Relaxed structures from a DFT study of interstitial P in Sb2Se3 (Pnma)

They can include metastable forms and reference structures, such as a clean host or a free molecule. Learned potentials proposed many of the starting structures, and made any amorphous part.

A periodic cell (PSb48Se72, charge -3), relaxed in r2SCAN+rVV10:
121
Lattice="0 11.9659 11.609 0 11.9659 -11.609 -12.0115 0 11.609" pbc="T T T"
Se -0.755 14.97 -7.172
Se -0.761 11.027 -6.953
Sb -1.785 9.021 -5.227
Sb -1.783 13.049 -5.206
Sb -6.111 10.997 -3.838
Se -2.545 6.939 -3.425
Se -2.533 11.01 -3.397
Se -2.551 15.098 -3.4
Se -8.303 10.952 -2.313
Sb -0.349 7.012 -1.942
Sb -0.321 11.014 -1.925
Sb -0.344 15.017 -1.927
Sb -0.365 3.051 -1.806
Sb -0.292 19.051 -1.675
Se -5.046 8.959 -1.609
Se -5.172 12.993 -1.551
Se -5.389 16.973 -1.473
Se -1.577 5.038 -0.51
Sb -7.445 8.967 -0.512
Se -1.459 8.997 -0.515
Sb -7.778 12.901 -0.479
Se -1.471 13.022 -0.527
Se -1.563 17.027 -0.504
Se -1.639 21.04 -0.514
P -10.436 12.091 -0.239
Sb -4.204 11.026 0.363
Sb -4.292 14.96 0.393
Sb -4.196 6.963 0.489
Sb -4.277 18.956 0.485
Se -6.606 6.964 1.512
Se -6.585 10.949 1.459
Se -6.647 14.99 1.527
Sb -11.823 12.57 1.837
Se -3.497 12.993 2.247
Se -3.483 4.972 2.317
Se -3.461 8.975 2.267
Se -3.489 16.987 2.28
Se -3.52 20.955 2.299
Se -9.645 12.859 3.492
Se -9.671 9.138 3.572
Se -9.531 16.949 3.622
Sb -5.639 8.988 3.8
Sb -5.664 12.967 3.811
Sb -5.663 16.944 3.801
Sb -5.652 5.021 3.874
Sb -5.683 20.938 3.877
Se -0.649 7.026 4.412
Se -0.638 11.021 4.406
Se -0.656 14.978 4.412
Se -0.748 19.016 4.428
Se -4.457 3.018 5.218
Se -4.477 7.012 5.231
Se -4.494 10.979 5.177
Se -4.489 14.944 5.183
Se -4.467 18.946 5.202
Se -4.426 22.949 5.166
Sb -10.356 14.983 5.349
Sb -10.362 7.084 5.379
Sb -10.268 11.032 5.408
Sb -10.3 18.976 5.466
Sb -1.759 17.006 6.315
Sb -1.744 5.048 6.352
Sb -1.776 8.994 6.39
Se -7.577 12.974 6.439
Sb -1.806 13.027 6.38
Se -7.455 0.994 6.493
Se -7.539 4.985 6.497
Se -7.575 8.981 6.453
Se -7.537 16.948 6.458
Se -7.445 20.97 6.506
Se -11.382 5.043 7.365
Se -11.341 16.977 7.351
Se -11.418 8.978 7.466
Se -11.433 13.056 7.503
Sb -6.414 10.974 7.798
Sb -6.386 14.958 7.832
Sb -6.282 18.913 7.799
Sb -6.31 3.002 7.866
Sb -6.394 6.991 7.853
Se -2.669 11.008 8.084
Se -2.564 15.009 8.142
Se -2.486 7.047 8.185
Se -8.475 18.961 9.343
Se -8.531 2.965 9.373
Se -8.582 6.985 9.397
Se -8.568 10.989 9.402
Se -8.571 14.967 9.381
Sb -0.373 11.15 9.608
Se -5.357 16.94 10.126
Se -5.407 8.993 10.152
Se -5.409 12.976 10.175
Se -1.744 13.034 10.976
Sb -7.816 4.923 11.221
Sb -7.785 8.961 11.204
Sb -7.792 12.989 11.219
Sb -7.789 17.016 11.161
Se -10.209 21.785 11.636
Se -10.442 3.286 12.13
Sb -4.309 10.979 12.118
Sb -4.314 14.968 12.08
Se -10.41 18.688 12.16
Se -10.459 7.073 12.347
Se -10.458 11.007 12.346
Se -10.47 14.938 12.325
Se -6.675 6.998 13.154
Se -6.696 10.984 13.161
Se -6.681 14.967 13.174
Sb -11.694 16.962 13.548
Sb -11.674 5.035 13.557
Sb -11.942 21.478 13.588
Sb -11.649 9.032 13.713
Sb -11.643 12.986 13.714
Se -3.506 12.97 13.899
Se -9.528 17.029 15.23
Se -9.481 9.031 15.287
Se -9.478 13.018 15.274
Sb -5.67 13.006 15.463
Sb -10.282 15.069 17.009
Sb -10.303 10.994 17.11
Se -11.362 9.016 18.992
Se -11.428 12.989 19.071

A periodic cell (PSb48Se72, charge -1), relaxed in r2SCAN+rVV10:
121
Lattice="0 11.9659 11.609 0 11.9659 -11.609 -12.0115 0 11.609" pbc="T T T"
Se -0.632 10.984 -7.291
Se -0.633 14.972 -7.291
Sb -1.706 8.932 -5.378
Sb -1.705 12.972 -5.367
Sb -6.418 10.938 -3.956
Se -2.438 10.885 -3.602
Se -2.45 15.056 -3.597
Se -2.52 6.989 -3.547
Se -4.835 12.961 -2.838
Se -8.504 11.054 -2.18
Sb -0.371 3.006 -1.965
Sb -0.361 6.983 -1.963
Sb -0.315 10.953 -1.976
Sb -0.325 14.985 -1.982
Sb -0.365 18.965 -1.966
Se -5.345 9.073 -1.43
Se -5.336 16.894 -1.421
P -5.486 13.002 -0.744
Se -1.562 12.967 -0.685
Se -1.56 5.006 -0.607
Se -1.557 8.98 -0.633
Se -1.556 16.965 -0.632
Se -1.563 20.951 -0.605
Sb -7.716 8.993 -0.381
Sb -7.995 12.98 -0.345
Sb -4.246 7.025 0.542
Sb -4.261 11.038 0.524
Sb -4.257 14.98 0.521
Sb -4.245 18.961 0.552
Se -10.532 10.964 0.654
Se -6.659 7.003 1.536
Se -6.608 10.931 1.702
Se -6.601 15.035 1.705
Sb -11.678 12.984 2.019
Se -3.514 4.978 2.308
Se -3.517 20.993 2.316
Se -3.445 8.884 2.386
Se -3.439 12.986 2.367
Se -3.442 17.092 2.396
Se -9.492 8.984 3.54
Se -9.492 16.972 3.548
Se -9.489 12.98 3.556
Sb -5.65 8.987 3.826
Sb -5.651 16.986 3.838
Sb -5.707 5.014 3.894
Sb -5.645 12.989 3.863
Sb -5.708 20.952 3.897
Se -0.666 7.036 4.278
Se -0.697 10.998 4.321
Se -0.693 14.953 4.312
Se -0.652 18.908 4.264
Se -4.517 2.978 5.218
Se -4.497 10.955 5.243
Se -4.495 15.009 5.245
Se -4.522 22.984 5.223
Se -4.509 6.912 5.293
Sb -10.27 6.954 5.342
Se -4.513 19.054 5.299
Sb -10.255 10.954 5.365
Sb -10.254 14.987 5.36
Sb -10.275 19.005 5.353
Sb -1.711 5.049 6.244
Sb -1.769 8.991 6.246
Sb -1.767 16.954 6.249
Se -7.731 5.177 6.331
Sb -1.782 12.973 6.269
Se -7.749 20.77 6.333
Se -7.585 9.006 6.488
Se -7.56 12.976 6.478
Se -7.591 16.949 6.491
Se -11.385 4.989 7.282
Se -11.326 8.947 7.276
Se -11.351 12.974 7.31
Se -11.331 17.006 7.292
Sb -6.403 3.039 7.641
Sb -6.405 6.973 7.721
Sb -6.426 18.982 7.741
Sb -6.373 10.978 7.833
Sb -6.377 14.973 7.838
Se -2.528 6.997 8.068
Se -2.547 10.974 8.077
Se -2.543 14.984 8.079
Se -8.499 2.945 9.425
Se -8.539 6.936 9.417
Se -8.561 10.972 9.391
Se -8.557 14.979 9.398
Se -8.56 19.016 9.425
Sb -0.377 10.98 9.645
Se -5.386 16.976 10.147
Se -5.38 8.98 10.152
Se -5.397 12.978 10.15
Se -1.561 12.98 10.992
Sb -7.719 4.992 11.218
Sb -7.765 8.966 11.18
Sb -7.782 12.966 11.206
Sb -7.765 16.98 11.181
Sb -4.307 10.972 12.061
Sb -4.302 15.004 12.068
Se -10.522 10.987 12.237
Se -10.521 14.957 12.228
Se -10.529 3.036 12.267
Se -10.509 7.005 12.262
Se -10.515 18.954 12.261
Se -6.661 7.001 13.148
Se -6.681 10.988 13.131
Se -6.681 14.971 13.128
Sb -11.697 5.03 13.636
Sb -11.718 8.985 13.611
Sb -11.716 12.979 13.576
Sb -11.717 16.961 13.598
Sb -11.702 20.937 13.628
Se -3.499 12.984 13.881
Se -9.523 9.028 15.131
Se -9.543 12.968 15.132
Se -9.528 16.927 15.124
Sb -5.688 12.982 15.39
Sb -10.314 14.959 16.947
Sb -10.316 10.989 16.953
Se -7.637 12.98 17.981
Se -11.391 8.995 18.9
Se -11.406 12.979 18.921

A periodic cell (PSb48Se72, charge +1), relaxed in r2SCAN+rVV10:
121
Lattice="0 11.9659 11.609 0 11.9659 -11.609 -12.0115 0 11.609" pbc="T T T"
Se -0.746 14.907 -7.168
Se -0.811 10.97 -6.931
Sb -1.845 9.052 -5.209
Sb -1.831 12.944 -5.225
Sb -6.32 10.956 -3.818
Se -2.594 6.922 -3.435
Se -2.592 10.983 -3.375
Se -2.564 15.059 -3.416
Se -8.499 10.969 -2.277
Sb -0.332 3.108 -2.197
Sb -0.396 6.992 -1.962
Sb -0.348 10.978 -1.902
Sb -0.374 14.995 -1.899
Sb -0.335 18.941 -1.906
Se -5.322 8.973 -1.511
Se -5.345 12.966 -1.494
Se -5.357 16.954 -1.508
Se -1.51 4.954 -0.586
Se -1.535 13.01 -0.555
Se -1.465 20.964 -0.648
Sb -7.691 8.954 -0.454
Se -1.528 8.979 -0.541
Sb -7.731 12.957 -0.46
Se -1.54 17.014 -0.512
Sb -4.239 6.976 0.462
Se -10.32 10.942 0.473
Sb -4.25 10.972 0.456
Sb -4.278 14.961 0.456
Sb -4.258 18.95 0.457
Sb -0.607 2.033 1.44
Se -6.634 6.99 1.498
Se -6.637 10.971 1.49
Se -6.662 14.96 1.5
Se -3.455 20.944 2.242
Se -3.475 4.988 2.262
Se -3.481 8.98 2.273
P -11.331 11.92 2.252
Se -3.485 12.971 2.27
Se -3.499 16.957 2.27
Se -9.676 12.781 3.533
Se -9.54 9.051 3.633
Se -9.508 16.962 3.599
Sb -5.642 5.002 3.832
Sb -5.655 8.988 3.83
Sb -5.663 12.969 3.817
Sb -5.673 16.956 3.823
Sb -5.625 20.937 3.812
Se -0.631 10.985 4.344
Se -0.649 14.999 4.334
Se -0.695 19.037 4.337
Se -0.645 7.007 4.351
Se -4.451 3.003 5.184
Se -4.465 6.998 5.196
Se -4.484 10.984 5.198
Se -4.498 14.957 5.19
Se -4.473 18.934 5.185
Se -4.449 22.93 5.197
Sb -10.301 7.047 5.316
Sb -10.239 18.966 5.321
Sb -10.4 15.027 5.463
Sb -10.375 10.964 5.607
Sb -1.732 8.919 6.228
Sb -1.757 12.978 6.214
Sb -1.792 4.948 6.32
Sb -1.795 17.046 6.263
Se -7.501 1 6.424
Se -7.534 4.986 6.434
Se -7.564 8.974 6.438
Se -7.613 12.96 6.413
Se -7.568 16.955 6.433
Se -7.517 20.938 6.433
Se -11.425 5.02 7.344
Se -11.343 16.939 7.267
Se -11.431 13.015 7.442
Se -11.451 8.945 7.453
Sb -6.342 3.01 7.808
Sb -6.363 6.983 7.795
Sb -6.399 10.978 7.77
Sb -6.419 14.942 7.781
Sb -6.358 18.932 7.789
Se -2.564 14.978 8.028
Se -2.489 6.98 8.097
Se -2.521 10.988 8.058
Se -8.531 2.989 9.341
Se -8.538 6.984 9.352
Sb -0.262 10.883 9.398
Se -8.555 10.979 9.369
Se -8.566 14.961 9.381
Se -8.522 18.942 9.362
Se -5.361 8.975 10.097
Se -5.379 12.971 10.119
Se -5.362 16.942 10.127
Se -1.533 12.943 10.806
Sb -7.741 4.999 11.136
Sb -7.731 8.987 11.165
Sb -7.755 12.963 11.178
Sb -7.745 16.95 11.177
Sb -4.273 10.963 12.038
Sb -4.294 14.972 12.049
Se -10.405 3.195 12.212
Se -10.406 7.133 12.239
Se -10.473 11.032 12.276
Se -10.481 15 12.305
Se -10.432 18.907 12.262
Se -6.647 6.988 13.107
Se -6.646 10.962 13.103
Se -6.659 14.96 13.132
Sb -11.593 5.176 13.501
Sb -11.599 20.965 13.479
Sb -11.672 9.058 13.613
Sb -11.686 13.017 13.634
Sb -11.705 16.985 13.629
Se -3.511 12.927 13.86
Se -9.468 9.024 15.172
Se -9.484 13.002 15.189
Se -9.499 17.009 15.191
Sb -5.671 12.971 15.503
Sb -10.241 10.997 16.972
Sb -10.266 15.006 16.968
Se -11.371 8.973 18.937
Se -11.397 12.994 18.924

A periodic cell (PSb48Se72, charge -2, atomic moments summing to 0.6 μB), relaxed in r2SCAN+rVV10:
121
Lattice="0 11.9659 11.609 0 11.9659 -11.609 -12.0115 0 11.609" pbc="T T T"
Se -0.757 14.983 -7.167
Se -0.766 11.036 -6.933
Sb -1.806 9.047 -5.208
Sb -1.798 13.082 -5.201
Sb -6.138 10.992 -3.871
Se -2.567 6.959 -3.401
Se -2.559 11.041 -3.387
Se -2.562 15.108 -3.393
Se -8.32 10.964 -2.328
Sb -0.349 7.027 -1.947
Sb -0.338 11.034 -1.933
Sb -0.347 15.03 -1.919
Sb -0.334 3.055 -1.839
Sb -0.283 19.041 -1.726
Se -5.072 8.969 -1.601
Se -5.209 12.994 -1.542
Se -5.38 16.986 -1.483
Se -1.598 21.059 -0.563
Se -1.564 5.022 -0.521
Sb -7.461 8.985 -0.531
Se -1.47 9.013 -0.521
Sb -7.7 12.925 -0.51
Se -1.492 13.047 -0.527
Se -1.563 17.051 -0.51
P -10.419 12.15 -0.179
Sb -4.187 11.004 0.417
Sb -4.286 14.98 0.412
Sb -4.206 6.959 0.462
Sb -4.293 18.955 0.46
Se -6.598 10.974 1.444
Se -6.609 6.988 1.499
Se -6.669 14.975 1.491
Sb -11.826 12.622 1.897
Se -3.48 4.987 2.305
Se -3.479 8.99 2.269
Se -3.503 13 2.26
Se -3.51 16.984 2.269
Se -3.503 20.96 2.281
Se -9.638 12.879 3.525
Se -9.69 9.161 3.582
Se -9.548 16.977 3.62
Sb -5.657 5.032 3.85
Sb -5.656 9.002 3.82
Sb -5.672 12.978 3.83
Sb -5.672 16.958 3.823
Sb -5.672 20.951 3.85
Se -0.661 7.034 4.42
Se -0.641 11.035 4.387
Se -0.666 15.015 4.409
Se -0.772 19.042 4.44
Se -4.464 3.033 5.202
Se -4.484 7.031 5.213
Se -4.496 10.992 5.183
Se -4.491 14.954 5.192
Se -4.467 18.944 5.188
Se -4.432 22.956 5.156
Sb -10.383 7.089 5.382
Sb -10.274 11.054 5.439
Sb -10.365 15.009 5.367
Sb -10.284 18.974 5.431
Sb -1.769 8.966 6.326
Sb -1.778 13.095 6.308
Sb -1.769 17.05 6.337
Sb -1.76 5.053 6.35
Se -7.583 8.995 6.447
Se -7.577 12.984 6.443
Se -7.462 1.01 6.476
Se -7.542 4.997 6.481
Se -7.532 16.957 6.454
Se -7.451 20.966 6.481
Se -11.354 16.991 7.345
Se -11.383 5.06 7.368
Se -11.439 8.994 7.488
Se -11.44 13.076 7.501
Sb -6.301 3.024 7.829
Sb -6.425 10.981 7.803
Sb -6.387 14.962 7.838
Sb -6.282 18.923 7.794
Sb -6.4 7.001 7.853
Se -2.683 11.027 8.045
Se -2.547 15.014 8.143
Se -2.494 7.053 8.16
Se -8.473 18.972 9.339
Se -8.513 2.972 9.362
Se -8.585 7.002 9.388
Se -8.574 10.998 9.401
Se -8.566 14.981 9.386
Sb -0.487 11.09 9.481
Se -5.408 8.997 10.141
Se -5.353 16.955 10.129
Se -5.4 12.988 10.166
Se -1.65 13.023 11.007
Sb -7.814 4.935 11.204
Sb -7.783 8.973 11.201
Sb -7.782 13.001 11.214
Sb -7.786 17.033 11.172
Se -10.222 21.891 11.678
Se -10.422 3.314 12.129
Sb -4.299 10.984 12.108
Sb -4.296 14.975 12.077
Se -10.418 18.739 12.144
Se -10.458 7.09 12.331
Se -10.458 11.029 12.341
Se -10.471 14.963 12.321
Se -6.676 7 13.147
Se -6.683 10.992 13.157
Se -6.668 14.975 13.167
Sb -11.691 5.052 13.517
Sb -11.691 17.007 13.527
Sb -11.656 9.055 13.687
Sb -11.654 13.008 13.7
Sb -11.943 21.537 13.653
Se -3.504 12.974 13.89
Se -9.538 17.057 15.229
Se -9.482 9.035 15.266
Se -9.484 13.039 15.262
Sb -5.675 13.015 15.45
Sb -10.278 15.079 17.005
Sb -10.3 11.017 17.085
Se -11.391 9.05 18.996
Se -11.42 13.013 19.014

A periodic cell (PSb48Se72, charge +3), relaxed in r2SCAN+rVV10:
121
Lattice="0 11.9659 11.609 0 11.9659 -11.609 -12.0115 0 11.609" pbc="T T T"
Se -0.689 10.955 -7.498
Se -0.663 14.904 -7.315
Sb -1.818 8.958 -5.334
Sb -1.823 12.951 -5.328
Sb -6.356 10.959 -3.823
Se -2.482 6.993 -3.572
Se -2.485 14.919 -3.57
Se -2.558 10.952 -3.52
Se -8.524 10.963 -2.262
Sb -0.347 3.027 -2.053
Sb -0.347 18.882 -2.052
Sb -0.332 6.958 -1.874
Sb -0.412 10.948 -1.872
Sb -0.338 14.944 -1.881
Se -5.367 8.97 -1.489
Se -5.37 12.96 -1.49
Se -5.378 16.954 -1.514
Se -1.521 20.899 -0.732
Se -1.573 4.978 -0.638
Se -1.58 8.935 -0.582
Se -1.577 12.963 -0.583
Se -1.57 16.933 -0.639
Sb -7.75 8.967 -0.447
Sb -7.753 12.954 -0.447
Sb -4.292 10.971 0.418
Sb -4.277 6.996 0.486
Se -10.573 10.961 0.456
Sb -4.279 14.939 0.486
Sb -4.227 18.916 0.481
Se -6.661 6.978 1.521
Se -6.647 10.964 1.505
Se -6.663 14.953 1.52
Sb -11.848 12.976 1.681
Se -3.46 5.011 2.294
Se -3.476 8.979 2.258
Se -3.473 12.954 2.257
Se -3.454 16.921 2.289
Se -3.445 20.914 2.261
Se -9.594 9.137 3.388
Se -9.593 12.78 3.395
Se -9.492 16.921 3.537
Sb -5.634 8.991 3.806
Sb -5.634 12.951 3.805
Sb -5.627 20.923 3.844
Sb -5.629 5.017 3.867
Sb -5.623 16.922 3.863
Se -0.625 6.96 4.298
Se -0.631 10.954 4.315
Se -0.624 14.952 4.287
Se -0.658 18.977 4.287
P -10.499 10.956 4.367
Se -4.455 2.995 5.213
Se -4.474 7.004 5.211
Se -4.446 10.969 5.178
Se -4.471 14.929 5.21
Se -4.449 18.935 5.213
Se -4.439 22.931 5.172
Sb -10.306 6.893 5.348
Sb -10.239 18.943 5.337
Sb -10.313 15.009 5.358
Sb -1.734 4.947 6.162
Sb -1.742 8.95 6.214
Sb -1.742 12.966 6.215
Sb -1.727 16.974 6.158
Se -7.534 0.986 6.413
Se -7.543 4.991 6.448
Se -7.539 16.936 6.447
Se -7.528 20.934 6.414
Se -7.486 9.013 6.463
Se -7.485 12.914 6.465
Sb -9.735 10.95 6.881
Se -11.323 5.025 7.206
Se -11.334 16.885 7.219
Se -11.409 8.894 7.353
Se -11.416 13.012 7.357
Sb -6.367 2.977 7.788
Sb -6.359 18.94 7.794
Sb -6.376 6.931 7.886
Sb -6.226 10.96 7.886
Sb -6.373 14.986 7.878
Se -2.504 6.921 8.012
Se -2.534 10.961 8.015
Se -2.503 14.997 8.008
Se -8.542 2.973 9.354
Se -8.546 6.988 9.413
Se -8.543 14.938 9.411
Se -8.54 18.952 9.351
Se -8.396 10.964 9.524
Sb -0.297 10.955 9.467
Se -5.375 16.94 10.099
Se -5.335 8.948 10.172
Se -5.335 12.98 10.175
Se -1.521 12.986 10.88
Sb -7.753 4.947 11.158
Sb -7.752 16.977 11.154
Sb -7.682 8.903 11.307
Sb -7.682 13.026 11.309
Sb -4.226 10.971 12.083
Sb -4.229 14.99 12.093
Se -10.468 2.995 12.223
Se -10.5 10.952 12.226
Se -10.47 18.922 12.214
Se -10.497 6.957 12.261
Se -10.498 14.951 12.257
Se -6.619 6.939 13.13
Se -6.622 14.991 13.132
Se -6.599 10.963 13.155
Sb -11.848 20.91 13.282
Sb -11.694 4.968 13.606
Sb -11.667 8.973 13.616
Sb -11.669 12.94 13.613
Sb -11.693 16.947 13.602
Se -3.447 12.984 13.872
Se -9.472 8.966 15.144
Se -9.472 12.938 15.138
Se -9.485 16.955 15.134
Sb -5.631 12.976 15.454
Sb -10.237 14.932 16.936
Sb -10.242 10.955 16.954
Se -11.368 8.947 18.906
Se -11.365 12.972 18.898

A periodic cell (PSb48Se72, charge +2, atomic moments summing to 0.6 μB), relaxed in r2SCAN+rVV10:
121
Lattice="0 11.9659 11.609 0 11.9659 -11.609 -12.0115 0 11.609" pbc="T T T"
Se -0.644 10.949 -7.256
Se -0.635 14.955 -7.286
Sb -1.72 8.913 -5.389
Sb -1.729 12.946 -5.381
Sb -6.316 10.979 -3.771
Se -2.519 15.026 -3.614
Se -2.503 6.908 -3.543
Se -2.512 10.962 -3.543
Sb -0.254 10.763 -2.184
Se -8.498 10.973 -2.23
Sb -0.304 15.089 -2.182
Sb -0.315 2.958 -1.959
Sb -0.306 6.874 -1.962
Sb -0.323 19.007 -1.97
Se -5.344 8.951 -1.498
Se -5.363 12.998 -1.488
Se -5.357 16.987 -1.415
Se -1.716 13.003 -0.931
Se -1.477 8.891 -0.683
Se -1.495 17.016 -0.667
Se -1.528 4.911 -0.607
Se -1.528 20.978 -0.608
Sb -7.712 9.017 -0.405
Sb -7.746 12.981 -0.412
Sb -4.218 10.93 0.332
Sb -4.412 15.106 0.372
Sb -4.218 7.001 0.51
Se -10.442 10.966 0.639
Sb -4.222 18.995 0.562
P -1.699 13.903 1.128
Se -6.618 6.981 1.509
Se -6.556 11.006 1.461
Se -6.731 14.992 1.525
Sb -11.668 12.95 1.953
Se -3.451 8.98 2.232
Se -3.322 12.804 2.231
Se -3.454 4.996 2.287
Se -3.502 16.989 2.27
Se -3.459 20.989 2.312
Se -9.459 8.978 3.549
Se -9.459 16.937 3.543
Se -9.503 12.949 3.58
Sb -5.645 5.017 3.844
Sb -5.645 9.029 3.798
Sb -5.677 16.975 3.865
Sb -5.651 20.974 3.886
Se -0.519 11.012 4.225
Se -0.602 6.997 4.283
Sb -5.996 13.006 4.327
Se -0.508 14.915 4.265
Se -0.632 18.961 4.359
Se -4.442 11.041 5.141
Se -4.445 3.024 5.196
Se -4.459 7.029 5.166
Se -4.448 14.959 5.173
Se -4.459 18.959 5.201
Se -4.435 22.958 5.214
Sb -10.212 6.911 5.298
Sb -10.244 10.959 5.342
Sb -10.209 18.994 5.286
Sb -10.26 14.983 5.371
Sb -1.722 5.021 6.171
Sb -1.666 12.958 6.224
Sb -1.715 8.969 6.276
Sb -1.724 16.936 6.306
Se -7.527 4.993 6.417
Se -7.517 20.983 6.435
Se -7.477 1.02 6.483
Se -7.491 8.993 6.453
Se -7.536 12.977 6.536
Se -7.505 16.965 6.462
Se -11.328 4.948 7.289
Se -11.376 12.972 7.335
Se -11.376 16.982 7.31
Se -11.381 8.947 7.39
Sb -6.347 6.992 7.75
Sb -6.331 3.019 7.824
Sb -6.357 18.975 7.803
Se -2.493 7.031 8.033
Sb -6.295 10.894 7.971
Se -2.483 10.986 8.049
Sb -6.307 15.067 7.969
Se -2.484 14.906 8.062
Se -8.506 3.029 9.389
Se -8.494 6.979 9.362
Se -8.519 10.999 9.379
Se -8.529 14.955 9.383
Se -8.52 18.979 9.372
Sb -0.32 10.965 9.642
Se -5.372 9.005 10.086
Se -5.371 12.979 10.141
Se -5.377 16.95 10.074
Se -1.516 12.942 11.002
Sb -7.781 5.003 11.227
Sb -7.742 8.96 11.18
Sb -7.75 16.995 11.164
Sb -7.73 12.974 11.257
Sb -4.252 11.001 12.098
Sb -4.246 14.973 12.099
Se -10.456 6.947 12.225
Se -10.526 11.002 12.209
Se -10.459 14.96 12.236
Se -10.455 18.968 12.224
Se -10.464 2.969 12.253
Se -6.643 7.032 13.134
Se -6.642 10.983 13.127
Se -6.636 14.973 13.127
Sb -11.66 16.929 13.515
Sb -11.651 4.985 13.601
Sb -11.637 8.993 13.55
Sb -11.642 20.94 13.581
Sb -11.431 12.97 13.842
Se -3.453 12.984 13.883
Se -9.436 8.966 15.111
Se -9.468 16.973 15.131
Se -9.174 12.982 15.286
Sb -5.63 12.991 15.47
Sb -10.18 10.952 16.997
Sb -10.167 14.948 17.024
Se -11.321 9 18.868
Se -11.284 12.949 18.877

A periodic cell (PSb24Se36, charge -3), relaxed in r2SCAN+rVV10:
61
Lattice="0 0 -11.609 0 -11.9659 0 -12.0115 0 0" pbc="T T T"
Sb -4.29 -5.012 -11.267
Se -10.104 -8.363 -11.242
Se -10.253 -4.664 -11.186
Sb -4.396 -1.047 -11.136
Se -10.523 -0.843 -11.066
Sb -3.998 -9.01 -11.032
P -1.134 -9.085 -10.777
Se -6.64 -9.017 -10.102
Se -6.63 -4.998 -10.134
Se -6.835 -1.056 -9.989
Sb -11.852 -6.981 -9.914
Sb -11.551 -2.934 -9.812
Sb -0.282 -11.266 -9.677
Se -3.43 -3.029 -9.375
Se -3.608 -11.045 -9.266
Se -3.48 -6.976 -9.333
Se -9.775 -10.87 -8.254
Se -9.514 -6.897 -8.067
Se -9.522 -2.945 -8.058
Sb -5.835 -10.966 -7.753
Sb -5.613 -3.011 -7.803
Sb -5.687 -6.984 -7.714
Se -0.697 -8.863 -7.273
Se -0.69 -4.966 -7.176
Se -0.743 -1.018 -7.195
Se -4.472 -8.988 -6.461
Se -4.523 -0.963 -6.457
Sb -10.266 -8.942 -6.411
Se -4.402 -5.004 -6.45
Sb -10.251 -5.006 -6.296
Sb -10.32 -0.842 -6.307
Sb -1.733 -2.956 -5.426
Se -7.571 -11.025 -5.171
Sb -1.74 -10.834 -5.228
Sb -1.691 -6.94 -5.243
Se -7.502 -3.104 -5.2
Se -7.438 -7.073 -5.14
Se -11.32 -10.92 -4.357
Se -11.37 -2.852 -4.362
Se -11.287 -6.996 -4.299
Sb -6.248 -9.062 -3.793
Sb -6.434 -1.088 -3.807
Sb -6.24 -5.065 -3.74
Se -2.565 -0.939 -3.592
Se -2.373 -4.918 -3.512
Se -2.448 -8.968 -3.361
Se -8.427 -9.027 -2.269
Se -8.47 -5.059 -2.308
Se -8.598 -1.054 -2.256
Sb -0.041 -4.783 -2.177
Sb -0.415 -1.008 -2.01
Sb -0.212 -8.868 -1.556
Se -5.143 -7.015 -1.647
Se -5.315 -3.043 -1.557
Se -5.382 -11.078 -1.476
Se -1.324 -6.62 -0.723
Se -1.439 -3.063 -0.726
Sb -7.619 -7.147 -0.454
Sb -7.808 -3.136 -0.464
Se -1.929 -11.647 -0.39
Sb -7.715 -11.058 -0.35

A periodic cell (PSb24Se36, charge -3), relaxed in r2SCAN+rVV10 with forces of up to 0.14 eV/Å left:
61
Lattice="0 0 -11.609 0 -11.9659 0 -12.0115 0 0" pbc="T T T"
Se -10.189 -1.247 -11.394
Sb -3.943 -8.993 -11.288
Se -10.451 -8.838 -11.157
Sb -4.343 -5.124 -11.104
Se -10.428 -5.027 -11.11
Sb -4.028 -1.176 -11.136
Se -6.542 -1.239 -10.273
Sb -11.971 -2.555 -10.072
P -5.92 -9.97 -10.041
Se -6.656 -4.96 -9.976
Sb -11.716 -6.945 -9.944
Sb -0.494 -11.535 -9.823
Se -3.137 -11.189 -9.449
Se -3.529 -7.114 -9.359
Se -7.411 -8.468 -9.33
Se -3.361 -3.066 -9.318
Se -9.583 -11.012 -8.137
Se -9.644 -6.824 -8.055
Se -9.594 -2.884 -8.139
Sb -5.784 -6.952 -7.713
Sb -5.579 -2.999 -7.645
Sb -6.166 -10.957 -7.385
Se -0.696 -8.938 -7.276
Se -0.725 -4.909 -7.213
Se -0.694 -0.947 -7.134
Se -4.552 -9.061 -6.535
Se -4.482 -0.837 -6.465
Sb -10.26 -8.971 -6.421
Sb -10.191 -0.938 -6.413
Sb -10.296 -4.814 -6.324
Se -4.283 -4.813 -6.312
Sb -1.695 -6.963 -5.397
Sb -1.732 -10.904 -5.308
Sb -1.782 -3.051 -5.322
Se -7.507 -7.146 -5.234
Se -7.411 -3.166 -5.207
Se -7.529 -11.058 -4.926
Se -11.345 -10.868 -4.26
Se -11.338 -6.935 -4.332
Se -11.368 -2.99 -4.257
Sb -6.281 -5.114 -3.819
Sb -6.29 -8.999 -3.706
Sb -6.125 -1.192 -3.676
Se -2.468 -8.904 -3.477
Se -2.435 -4.988 -3.484
Se -2.457 -0.944 -3.514
Se -8.554 -5.136 -2.391
Se -8.388 -1.135 -2.333
Se -8.477 -9.056 -2.209
Sb -0.106 -0.963 -2.206
Sb -0.153 -4.95 -2.058
Sb -0.164 -8.851 -2.015
Se -5.317 -3.18 -1.656
Se -5.212 -11.126 -1.643
Se -5.416 -7.143 -1.282
Se -1.345 -10.974 -0.779
Se -1.457 -2.873 -0.755
Se -1.489 -6.864 -0.674
Sb -7.799 -3.031 -0.523
Sb -8.088 -7.034 -0.438
Sb -7.435 -11.105 -0.264
